First-principles data

Formula	Space group	System	Method	Remark	Net magnetic moment [μB per atom]	measured
CoCu2Ni	Cmmm	on the lattice of CoPt2Ni	DFT-PBEsol	-	0.56	-
NiClI	-	two-dimensional crystal	DFT-PBEsol	-	0.64	-
manganese cobalt boride Mn$_{2}$Co$_{21}$B$_{6}$	Fm$\bar{3}$m	-	DFT-PBE	-	0.95	-
chromium ruthenium carbide Cr$_{7}$Ru$_{6}$C$_{8}$	P6/m	-	DFT-PBE	-	0.03	-
vanadium niobium carbide VNbC$_{2}$	P$\bar{6}$m2	-	AM05	-	0.12	-
cobalt sulfate	Cmcm	spins ferromagnetic	DFT-HSE06	-	0.50	-
BaGd	Pm-3m	+2% biaxial strain in the (001) plane	DFT-PBE	-	3.88	-
Cr2OTeI2	Pmm2	-	TPSS	-	1.02	-
magnesium manganite	I4$_{1}$/a	-	DFT (LDA)	not the ground state	1.14	MgMn2O4 (phase not stated): saturation moment per atom 0.029 μB (4.2 K, approximate)
Pb2TiNbO6	P4/mmm	-	PW91	doubtful	0.00	-
MoVS3Se	P3m1	-1.2% biaxial strain in the (0001) plane	DFT (LDA)	-	0.00	-
Hg$_{3}$FeO$_{3}$F$_{3}$	P1	-	DFT-r2SCAN	-	0.00	-
cobalt thallium sulfide Co$_{2}$TlS$_{2}$	I4/mmm	-	DFT-PBEsol	-	0.34	net moment 0.328 μB/atom (from the saturation magnetisation)
lithium silver manganese oxide LiAgMnO$_{2}$	C2/c	-	PBE+U	-	0.00	-
Fe$_{2}$Co$_{2}$Pd$_{3}$Ni intermetallic	P2/m	-	PW91	-	1.44	-
MnPtPdNi intermetallic	Pmmm	-	DFT-PBEsol	-	1.16	-
Fe3ZnC	Pm-3m	+0.8% biaxial strain in the (001) plane	DFT-PBE	-	0.83	-
tungsten rhenium sulfide WReS$_{4}$	P$\bar{6}$m2	at 4.5 GPa	rev-vdW-DF2	-	0.00	-
Y166	P6/mmm	-1.2% uniaxial strain along [0001]	WC	-	0.98	-
Sr3MnGe2O9	C2/c	-	DFT-r2SCAN	-	0.20	-
Gd2O2Se	P-3m1	-	DFT-PBEsol	-	2.80	-
SbVS$_{4}$	-	two-dimensional crystal, on the lattice of SbVSe4	DFT-PBE	-	0.06	-
EuBaHfTiO$_{6}$	F$\bar{4}$3m	-	DFT-r2SCAN	-	0.70	-
MnCo3Pt2Pd2	Pmmm	-	AM05	-	1.08	-
calcium iridium nickel oxide Ca$_{2}$IrNiO$_{6}$	P2$_{1}$/c	-	DFT-r2SCAN	-	0.05	-
LiLaVO4	P4/nmm	-	PBE+U	-	0.00	-
CaCu5-type lanthanum pentanickel	P6/mmm	+3% biaxial strain in the (11-20) plane	DFT-PBEsol	-	0.22	-
ilmenite nickel titanate	R$\bar{3}$	-	DFT-r2SCAN	-	0.00	saturation moment per atom 0.446 μB (in a saturating field, 1.5 K, pulsed-field magnetisation)
Fe$_{2}$Pt$_{2}$Cu$_{3}$ intermetallic	I4/mmm	on the lattice of Fe2Pt2Ni3	DFT-PBEsol	-	0.84	-
Sr3CrO4F	I4/mcm	-	PBE+U	-	0.00	-
FeBC	P6$_{3}$mc	-0.5% biaxial strain in the (11-20) plane	DFT-PBE	-	0.86	-
VSnS3Se	P3m1	+3.6% shear strain between [11-20] and [1-100]	PBE+D3(BJ)	-	0.17	-